formula & space group & case & theory & result \\
\hline
Ag$_{2}$FeSnTe$_{4}$ (silver iron tin telluride) & No. 121 & - & r2SCAN & volume 31.9 Å³/atom \\
CsCl-type CdDy & - & (111) face & r2SCAN & electron work function 3.28 eV \\
1T-TiSe2 & P-3m1 & - & r2SCAN & E$_{f}$ -1.30 eV per atom \\
Cd$_{2}$FeO$_{6}$Sb & No. 14 & - & r2SCAN & volume 11.5 Å³/atom \\
intermetallic Pt$_{2}$ZnGa$_{2}$ & No. 164 & - & r²SCAN+rVV10 & theoretical density 12.37 g/cm³; E$_{compound}$ − E$_{competing}$ phases 6 meV atom⁻¹; cohesive energy 4.62 eV per atom; electronic density of states at the Fermi level N(E$_{F}$) 0.27 per eV per atom \\
NiAs-type PdTe & - & pH: 7 & a Pourbaix diagram (r²SCAN, with tabulated energies of ions and oxides) & Pourbaix decomposition energy at pH 7 and 1.23 V 1.97 eV per atom; mole fraction of constituent elements other than O and H leached or evolved as gas at 1.23 V, pH 7 50 %; volume of O-bearing solid corrosion products normalized to the volume of material consumed (pH 7, 1.23 V) 0.6 \\
Fe3Co4Ge2 & P-3m1 & (01-13) surface & r2SCAN & electron work function 4.74 eV \\
Ca$_{2}$Ge$_{5}$Li$_{2}$O$_{13}$ & No. 2 & - & Boltzmann equation in r²SCAN & ratio of coherence conductivity κ$_{c}$ to total lattice thermal conductivity κ$_{L}$ at 300 K (BTE with the r2SCAN functional) 51.00 %; ratio of κ$_{L}$ in the most conductive direction to that in the least conductive at 300 K (Boltzmann transport, r²SCAN) 1.55; lowest directional κ$_{L}$ at 300 K (r2SCAN, phonon BTE) 1.10 W/(m·K); r2SCAN BTE mode-averaged phonon linewidth normalized by frequency at 300 K 5.80 %; average κ$_{L}$ (r2SCAN, 300 K) 1.4 W/(m·K) \\
intermetallic AcBi & No. 225 & temperature: 300, mass of: Bi, mass: 74.9 & Boltzmann equation in PET-MAD, on a structure that the potential relaxed and DFT didn't, with Bi's mass set to 74.9 & MLIP-BTE phonon thermal conductivity anisotropy factor (highest/lowest direction) at 300 K with one element's atomic mass modified 1.00; phonon ⟨Γ/ω⟩ at 300 K (MLIP, BTE, modified mass for one element) 1.40 %; relative coherence contribution to the lattice thermal conductivity at 300 K (BTE, machine-learned potential, mass of one element modified) 1.00 %; 4ph share of the total scattering rate of heat-carrying phonons at 300 K (phonon BTE with an ML potential, mass substitution on one element) 15.0 %; phonon MFP at 50% κ$_{L}$ accumulation at 300 K from the MLIP-based BTE with the atomic mass of one element modified 49.6 nm \\
LiSnF3 & P21/c & - & r²SCAN+rVV10 & E$_{f}$ -2.74 eV per atom \\
Ti$_{2}$SnO$_{6}$ (titanium tin oxide) & No. 60 & - & r2SCAN & net magnetization 0.00 μB per atom \\
Cd$_{2}$SeTe & No. 115 & gap: G0W0, wavelength: 589, thickness: 500 & an independent-particle absorption spectrum with spin-orbit coupling (r²SCAN, with G0W0's shift) & computed blueshift of the optical absorption onset from the electronic band gap, spin–orbit effects included 0.09 eV; index of refraction at λ = 589 nm with spin–orbit interaction 2.73; birefringence at 589 nm with SOC 0.029 \\